Computed values

According to DFT-LDA, MnCo2 in P-3m1 (-1% uniaxial strain along [1-100]) has a cell volume per atom of 9.7 Å³/atom. According to PET-OMAD-S (machine-learned potential), orthorhombic BiSbSeTe<sub>2</sub> in #44 has a cell volume per atom of 29.7 Å³/atom. According to MACE-MPA-0+D3(BJ) (machine-learned potential), orthorhombic K<sub>3</sub>Ca<sub>2</sub>SbO<sub>6</sub> in #70 has a cell volume per atom of 15.0 Å³/atom. According to rev-vdW-DF2, orthorhombic ordered Sn<sub>0.5</sub>Si<sub>0.5</sub>O<sub>2</sub> in #65 (biaxially strained by +0.75% in the (001) plane) has a cell volume per atom of 10.4 Å³/atom. According to GFN1-xTB (tight binding), tetragonal CoNiSi<sub>4</sub> in #123 (biaxially strained by -1.5% in the (001) plane) has a cell volume per atom of 14.1 Å³/atom. According to MACE-MPA-0 (machine-learned potential), RbBe2BO3F2 in R32 has a cell volume per atom of 13.4 Å³/atom. In experiments on it, the volume is 12.53 Å³/atom (293 K, diffraction). At the RPBE level, orthorhombic SiC in #44 shows a cell volume per atom of 11.0 Å³/atom. Experiment gives SiC (R3m) a volume of 10.35 Å³/atom (diffraction). According to MACE-MPA-0 (machine-learned potential), trigonal In<sub>2</sub>PbHfO<sub>4</sub> in #164 has a cell volume per atom of 22.6 Å³/atom.